r2SCAN gives orthorhombic Gd4BiSbO4 [Pmmn] (2/2 SL) a longitudinal speed of sound in a polycrystal of 3.825 km/s, a transverse speed of sound in a polycrystal of 2.057 km/s and an elastic Debye temperature of 249.6 K.
rigid-ion Morse (force field) predicts that periclase (magnesium oxide) has a longitudinal speed of sound in a polycrystal of 9.292 km/s, a transverse speed of sound in a polycrystal of 5.363 km/s and an elastic Debye temperature of 836.1 K. When MgO (Fm-3m) is measured, the longitudinal speed of sound is 9.661 km/s (periclase, polycrystal, 298 K, ultrasonic interferometry), the transverse speed of sound is 6.04 km/s (rock salt, 293 K, Hill average of single-crystal constants, resonance) and the Debye temperature is 946 K (periclase, single crystal).
PBEsol predicts that zinc-blende cadmium selenide [F-43m] has a longitudinal speed of sound in a polycrystal of 3.599 km/s, a transverse speed of sound in a polycrystal of 1.648 km/s and an elastic Debye temperature of 181.6 K. Experimentally, CdSe (P63mc) has a longitudinal speed of sound of 3.63 km/s, a transverse speed of sound of 1.622 km/s (polycrystal, 295 K, ultrasonic pulse-echo) and a Debye temperature of 181 K.
PBEsol gives tetragonal MoWFe2Pt4 [P4/mmm] (1/1 SL) a longitudinal speed of sound in a polycrystal of 5.144 km/s, a transverse speed of sound in a polycrystal of 2.877 km/s and an elastic Debye temperature of 393.7 K.
SevenNet-l3i5 (machine-learned potential) predicts that half-Heusler YbPdSb has a longitudinal speed of sound in a polycrystal of 3.194 km/s, a transverse speed of sound in a polycrystal of 1.562 km/s and an elastic Debye temperature of 180.4 K.